Simulation summary

* hexagonal intermetallic Sr6PdCd2 (space group P-62m, hexagonal): DFT-r2SCAN net moment 0.00 μB per atom
* monoclinic H2F5Cl (space group Cm, monoclinic): r²SCAN+D4 density 2.10 g/cm³, energy above competing phases 38 meV/atom
* orthorhombic ordered HgBr0.5Cl0.5 (space group Pnma, orthorhombic): DFT-r2SCAN highest vibration at Γ, without the longitudinal shift 273 cm⁻¹
* tetragonal barium magnesium gallium nitride BaMg2Ga2N4 (space group P4/m, tetragonal): DFT-r2SCAN density 5.27 g/cm³, energy above competing phases -22 meV/atom, cohesive energy 4.16 eV/atom
* tetragonal intermetallic MgIrGa2 (space group P42/mnm, tetragonal): DFT-PBE lowest plasma frequency of any direction 2.12 eV, highest plasma frequency of any direction 2.16 eV, root-mean-square Fermi velocity 3.32 10⁵ m/s, resistivity times mean free path 48.0 10⁻¹⁶ Ω m², resistivity times mean free path, along the best axis 42.4 10⁻¹⁶ Ω m², resistivity times mean free path, along the worst axis 51.5 10⁻¹⁶ Ω m²
* hexagonal intermetallic LiBaPt (space group P-6m2, hexagonal): DFT-r2SCAN volume 25.7 Å³ per atom
* PbGe2O5 (space group C2/c): DFT-r2SCAN mean electron mass 0.98 electron masses
* A15 V3Pt (space group Pm-3n): DFT-r2SCAN volume 13.8 Å³ per atom [experimental value: volume 13.95 Å³/atom (diffraction)]
* tetragonal strontium tin phosphide SrSnP (space group P4/nmm, tetragonal): DFT-r2SCAN volume 28.7 Å³ per atom
* HgAlCl4 (space group P-1): r²SCAN+D4 net moment 0.00 μB per atom
* orthorhombic rubidium mercury scandium selenide RbHgScSe3 (space group Cmcm, orthorhombic): DFT-r2SCAN electronic permittivity 6.44
* rhombohedral magnesium indium selenide (MgIn2Se4) (space group R-3m, rhombohedral): DFT-r2SCAN density-of-states mass of the electrons 0.15 mₑ, electron mass in the lightest direction 0.14 mₑ, electron mass in the heaviest direction 0.19 mₑ, electrons' distance to the next band at their edge 1.06 eV, density-of-states mass of the holes 8.11 mₑ, hole mass in the lightest direction 1.69 mₑ